Calculated properties

- NbRh2Zn (P4/mmm): PBEsol formation energy -0.4 eV atom⁻¹
- Ag2AlGaS4 (I-4): r²SCAN+D4 average electron effective mass 0.22 m₀
- SSe3TeZn5 (Cm), -1% biaxial strain parallel to (001): r2SCAN E_strain 1.295 meV per atom, mean in-plane normal stress in the tension-positive convention -0.906 GPa
- GaN2Sc (Cm), ε_[010] = +2%, uniaxial: r2SCAN (remark: without LO-TO splitting) highest optical phonon frequency at Γ 700 cm⁻¹
- IrW7 (Pm-3): r2SCAN (remark: doubtful) electronic DOS in a window of about ±0.2 eV centered on the Fermi energy 0.619 states/eV per atom
- TiCu2Zn (Fm-3m), on the lattice of ZrCu2Zn: LDA electronic DOS in a window of about ±0.2 eV centered on the Fermi energy 0.453 states/eV per atom, Fermi velocity averaged over the Fermi surface 4.217 10⁵ m/s, G_VRH 42.28 GPa, modulus of elasticity (Hill average) 110.5 GPa, C11 118.3 GPa, C12 84.06 GPa
- PtWZr6 (I4/mmm), pressure: 3 GPa: r2SCAN volume strain ε_V -2.431 %
- Cl6MnPt (R-3): LDA maximum atom-resolved spin moment 4.168 μ_B
- Ca3Fe2O5 (Immm): r2SCAN formation energy -2.4 eV atom⁻¹
- MgTiO3 (R32), on the lattice of MgHfO3: HSE06 calculated direct band gap 3.014 eV [observed: unstrained MgTiO3 (geikielite, R-3): band gap 3.7 eV]
- Cu2PtTi (Cmcm): PBEsol formation energy -0.4 eV atom⁻¹
- B20 NiSi (P213), [001] axis strained by +2.4%, remaining dimensions unchanged: PBEsol calculated band gap E_g 0.0 eV [observed: unstrained NiSi (Pnma): band gap 0 eV (a metal, no gap)]
- CoMo4Nb (Cmm2), keeping the NbWMo4 lattice: PBEsol net magnetization 0.1 μ_B/atom
- NbO4Y (P2/c), pressure: 2.5 GPa: PBEsol static dielectric constant κ 17
- ICl3 (P-1), at 6 GPa: PBEsol+D3 lowest ω_opt(Γ) (< 0 if imaginary) 65.16 cm⁻¹
- β-AlCo, +2% biaxial strain parallel to (111): AM05 electronic DOS in a window of about ±0.2 eV centered on the Fermi energy 0.530 states/eV per atom, Fermi velocity averaged over the Fermi surface 2.969 10⁵ m/s, E_strain 12.09 meV per atom, mean in-plane normal stress in the tension-positive convention 8.365 GPa